Calculated properties

formula; symmetry; system; functional; remark; result; expt.
Ga8RhSe7; C2/m, monoclinic; close dopant pair; PET-OMat-S (machine-learned potential); doubtful: it includes the strain energy of another functional's geometry; pair interaction energy E_int (negative values indicate attraction) -1.140 eV; -
YPd2Al3; P6/mmm; -; DFT (r2SCAN); -; mean density of states in a window of roughly ±0.4 eV centred on E_F 0.394 states/eV per atom; -
Ge3Ir6SiY; P-6m2, hexagonal; neutral Ir_i, 33-site supercell; optB88-vdW; -; mean density of states in a window of roughly ±0.4 eV centred on E_F 0.378 states/eV per atom; -
Pt3S2Se4; -; two-dimensional crystal; DFT (LDA); -; E_vac − E_CBM 4.66 eV; -
AlGaPdPtZr2; Amm2, orthorhombic; -; SG4; -; mean density of states in a window of roughly ±0.4 eV centred on E_F 0.617 states/eV per atom; -
Cr2Rh; Fd-3m; Co substituting for Rh, 1 in 8; optB88-vdW; -; mean density of states in a window of roughly ±0.4 eV centred on E_F 0.919 states/eV per atom; -
FePt3; P63/mmc, hexagonal; neutral H_i, 24-site supercell; DFT (r2SCAN); -; largest displacement of a host atom 0.097 Å; -
Cu2RuSc8; P-1, triclinic; neutral Sc_i, 33-atom host supercell, chemical potentials taken from the elemental phases; DFT (r2SCAN); -; formation energy E_f 2.83 eV; -
ordered CsCl0.75Br0.25; I4/mmm, tetragonal; -; DFT (PBEsol); -; electron band mass 0.39 m_0; -
CaHfLa2O6; P21/c, monoclinic; Na_Ca, 1 out of 4; hybrid DFT (HSE06); -; "calculated max. energy gap near E_F 5.860 eV; calculated E_LUMO − E_HOMO 0.346 eV; total spin magnetic moment of the cell 1 μ_B; maximum spin magnetic moment on a single atom 0.262 μ_B"; -
Ti2MoGe2; P4/mbm; -; DFT (PBEsol); -; volume per atom 15.2 Å³/atom; -
tetragonal lead titanate; P4mm, tetragonal; Sc_Pb, 1 out of 8; DFT (PBEsol); doubtful; "total spin magnetic moment of the cell 0.105 μ_B; maximum spin magnetic moment on a single atom 0.013 μ_B"; -
PdTi5; Cmmm, orthorhombic; (100) slab, film thickness 4.4 Å; hybrid DFT (HSE06); -; work function 4.06 eV; -
C2MgN4Zn; I212121, orthorhombic; -; hybrid DFT (HSE06); -; average distance from Mg to its 4 nearest neighbors 2.061 Å; -
ZrTiI5Br; Cm; -; DFT (r2SCAN); doubtful: it includes the strain energy of another functional's geometry; heat of formation -1.31 eV atom⁻¹; -
InNTi3; C2/m, monoclinic; Si_In, 1 out of 6; r2SCAN+SOC; -; mean density of states in a window of roughly ±0.4 eV centred on E_F 0.584 states/eV per atom; -
HfSnS4; P3m1; Lu substituting for Hf (site 1 of 2), 1 in 6; rVV10; doubtful; substitution energy 0.37 eV; -
CCdFKO3; P-6c2, hexagonal; neutral Va_F, 42-site supercell; evGW@r2SCAN; -; "calculated max. energy gap near E_F 2.767 eV; calculated E_LUMO − E_HOMO 2.712 eV"; undoped CCdFKO3 (P-6m2): optical gap = 5.11 eV (powder, diffuse reflectance)
Rb3LiAg2BiSb; Pm; -; DFT (r2SCAN); -; energy of mixing ΔE_mix (reference states: Rb3LiAg2Bi2 and Rb3LiAg2Sb2, both in space group Pm) -0.738 meV/atom; -
InGa3P3As; R3m; neutral As-on-In antisite, 32-atom cell, from the pure elements; hybrid DFT (HSE06); doubtful: it includes the strain energy of another functional's geometry; formation energy E_f 1.63 eV; -
NbSi10W4; I4/mmm, tetragonal; -; MACE-MPA-0 (machine-learned potential); -; "elastic stiffness coefficient c44 173.1 GPa; Poisson's ratio ν_H in the Hill approximation 0.237"; -
Pb3Se2Te; P-3m1, trigonal; (11-20) slab, film thickness 8.8 Å; r2SCAN+rVV10; -; E_vac − E_VBM 4.90 eV; -
Bi2Fe; I4/mcm, tetragonal; (101) slab, film thickness 8.7 Å; hybrid DFT (HSE06); -; "mean density of states in a window of roughly ±0.2 eV centred on E_F 0.399 states/eV per atom; spin polarization around the Fermi energy 10.77 %"; -
MoSnTi; I4/mmm, tetragonal; neutral Va_Sn, 30-atom host supercell, chemical potentials taken from the elemental phases; mBEEF; doubtful: it includes the strain energy of another functional's geometry; formation energy E_f 1.71 eV; -
FePd4Co2Pt2; C2/m; -; HISS; -; net spin moment 1.12 μB per atom; -
FeNi2PdPt; P1, triclinic; -; EAM (force field); -; "G_VRH 49.51 GPa; VRH Young's modulus 136.3 GPa; Γ-point frequency of the computational cell's topmost phonon branch 270.3 cm^-1; energy of mixing ΔE_mix (reference states: FePdNi3 and FePdPt3, both in space group P-1) -28.05 meV/atom; Poisson's ratio ν_H in the Hill approximation 0.377; polycrystalline longitudinal sound velocity 4.436 km/s"; -
CoPdV6; Pm-3, cubic; neutral Pd_Co, 32-site supercell; DFT (r2SCAN); -; "avg. 1NN radial relaxation around the defect (+ outward, − inward) 0.066 Å; largest displacement of a host atom 0.071 Å"; -
Sb2Se; P-3m1, trigonal; neutral Va_Se (6-fold site), 36-atom supercell, Se-rich conditions; r2SCAN+D3(BJ); -; formation energy E_f 1.94 eV; -
Ta3Nb3W4Mo2; I4/mmm; -; DFT (r2SCAN); -; volume per atom 16.8 Å³/atom; -
ordered AlP0.5As0.5; P-4m2, tetragonal; neutral Va_As, 32-site supercell; DFT (PBEsol); -; "total spin magnetic moment of the cell 0.926 μ_B; maximum spin magnetic moment on a single atom 0.041 μ_B"; -
Cd5SSe2Te2; Cm; (010) surface, 6.6 Å film; PBEsol+D3; -; calculated minimum direct band gap 1.633 eV; -
STeW; F-43m, cubic; Cl_S, 1 out of 16; vdW-DF2; doubtful: the cells may differ in a second way, such as a distortion that only some of them made, so their differences needn't come from the stated change; mean density of states in a window of roughly ±0.4 eV centred on E_F 0.656 states/eV per atom; -